Crystal & Space group & System & Theory & Result & experimental value \\
\hline
Y$_{7}$GaCr$_{8}$Te$_{8}$O$_{48}$ & P$\bar{1}$ & - & r2SCAN+U & volume 12.0 Å³/atom & - \\
NaCa$_{7}$Sn$_{4}$Se$_{16}$ & C2/m & - & HSEsol & calculated band gap 0.00 eV & - \\
cubic double perovskite Sr$_{2}$AlSbO$_{6}$ & - & - & DFT-r2SCAN & net magnetic moment 0.00 μB/atom & - \\
Na$_{4}$BaTi$_{2}$Si$_{10}$B$_{2}$O$_{30}$(001) slab & P$\bar{1}$ & - & DFT-r2SCAN & surface energy 1.29 J/m2 & - \\
Sr$_{2}$Pd$_{3}$ & P6$_{3}$/mmc & - & DFT-r2SCAN & formation energy -0.47 eV/atom & - \\
Ag$_{2}$CdGeS$_{4}$ & I$\bar{4}$ & - & HSE06 with spin-orbit coupling where it matters, at 300 K & density-of-states mass of the holes in HSE06 3.59 mₑ & - \\
Sc$_{9}$Al$_{3}$N$_{2}$(10$\bar{1}$1) slab & P$\bar{3}$m1 & - & DFT-r2SCAN & surface energy 1.40 J/m2 & - \\
V$_{3}$WAl$_{2}$C$_{2}$ & P6$_{3}$/mmc & - & DFT-r2SCAN & calculated band gap 0.00 eV & - \\
Ni$_{2}$Pd(101) slab & Immm & - & DFT-r2SCAN & work function 4.77 eV & - \\
thallium(III) fluoride & Pnma & - & DFT-r2SCAN & volume 12.5 Å³/atom & volume 12.40 Å³/atom (diffraction) \\
brizziite (sodium antimonate) & - & (0001)-oriented surface & DFT-r2SCAN & ionization energy 5.64 eV & - \\
Hf$_{7}$Ru(P$_{2}$O$_{7}$)$_{8}$ & P1 & - & PBE0 & density 3.87 g/cm³; energy above competing phases 7 meV/atom & - \\